Calculated properties

With evGW@r2SCAN, we obtain for CdZrO3 (cadmium zirconate) (No. 62) a computed Eg (direct) of 4.217 eV.
With BEEF-vdW, we obtain for BeCu2Br4 (No. 121) a me* of 0.29 m0.
With HISS, we obtain for α-diplatinum silicide a lowest zone-center optical phonon frequency (negative if imaginary) of 146.5 1/cm.
With GGA-PBEsol, we obtain for NbMo2Cu (No. 123) (remark: without LO-TO splitting) a highest phonon wavenumber at q = 0 (without LO–TO splitting) of 262 1/cm.
Calculations on K2PbSe2O8 (R-3m) (-2.4% biaxial strain in the (11-20) plane, other dimensions held) with HSE yield a computed band gap of 5.31 eV.
Calculations on Zr2SSeTe2 (No. 6) with rVV10 yield a near-Fermi-level density of states (DOS, window half-width ≈ 0.2 eV) of 0.212 states/eV per atom, a polycrystalline shear modulus in the Voigt-Reuss-Hill approximation of 19.14 GPa, a VRH Young's modulus of 47.74 GPa and a Poisson's ratio (Voigt–Reuss–Hill average) of 0.247.
Calculations on Pt5Cd (P4/mmm) with HSE (remark: without LO-TO splitting) yield a highest phonon wavenumber at q = 0 (without LO–TO splitting) of 188 1/cm.
Calculations on ScGa5N6 (No. 156) with GGA-PBEsol yield a low-frequency dielectric constant of 11.2.
Calculations on Hf2Zr4B3C (No. 5) with WC yield a computed band gap of 0.00 eV.
With r2SCAN+D3(BJ), we obtain for K2LuInO4 (P2/m) a computed band gap of 3.06 eV.
Calculations on ZrNiCuSi2 (I-4m2) (+2.4% uniaxial strain along [100]) with r²SCAN (remark: without LO-TO splitting) yield a highest phonon wavenumber at q = 0 (without LO–TO splitting) of 503 1/cm.
Calculations on SrLu2S2H4 (No. 139) with r²SCAN yield a heat of formation of -1.28 eV/atom.
With GGA-PBEsol, we obtain for Li4SrSb2 (No. 166) a heat of formation of -0.80 eV/atom.
Calculations on SrCu4P2 (No. 166) with HSE yield a lowest zone-center optical phonon frequency (negative if imaginary) of 72.14 1/cm.
Calculations on Nb2O5 (C2/m) with r²SCAN yield a volume per atom of 17.4 Å^3/atom. In the lab, it shows a volume of 14.64 Å³/atom (diffraction).
With MACE-MPA-0 (machine-learned potential), we obtain for Li2ZnSiS2Se2 (No. 5) a bulk elastic modulus of 40 GPa.
With PBEsol+SOC, we obtain for Cu2ZnSiSe2Te2 (No. 42) (remark: doubtful: the gap is so narrow that the bands may be crossed or inverted) a computed Eg (direct) of 0.080 eV.
Calculations on Rh7Ga (No. 225) with GGA-PBEsol yield a volume per atom of 13.5 Å^3/atom.
Calculations on AgIn2PSe2 (I-4m2) with GGA-PBEsol yield a lowest zone-center optical phonon frequency (negative if imaginary) of 30.97 1/cm, a mean phonon thermal conductivity κph at a temperature of 300 K of 1.956 W m⁻¹ K⁻¹, a κL perpendicular to c at 300 K of 2.371 W m⁻¹ K⁻¹ and an average lattice thermal conductivity of the isotopically pure crystal at 300 K of 1.964 W m⁻¹ K⁻¹.
Calculations on CsCl-type MnPd (biaxially strained by +2.4% in the (001) plane, cell otherwise fixed) with r²SCAN (remark: not the ground state; without LO-TO splitting) yield a highest phonon wavenumber at q = 0 (without LO–TO splitting) of 185 1/cm.
Calculations on Ba2CaH6 (No. 164) with WC yield a computed Eg (direct) of 2.264 eV.
Calculations on GaSb4As5 (No. 8) with r²SCAN yield a heat of formation of -0.04 eV/atom.
Calculations on Ir2AlGa (Fm-3m) with MS0 yield a near-Fermi-level density of states (DOS, window half-width ≈ 0.2 eV) of 0.406 states/eV per atom and a ⟨vF⟩ of 3.593 10⁵ m/s.
With HISS, we obtain for double perovskite NaLa2TaO6 (uniaxial strain ∥ [100]: +3%, transverse dimensions constant) a computed band gap of 6.48 eV.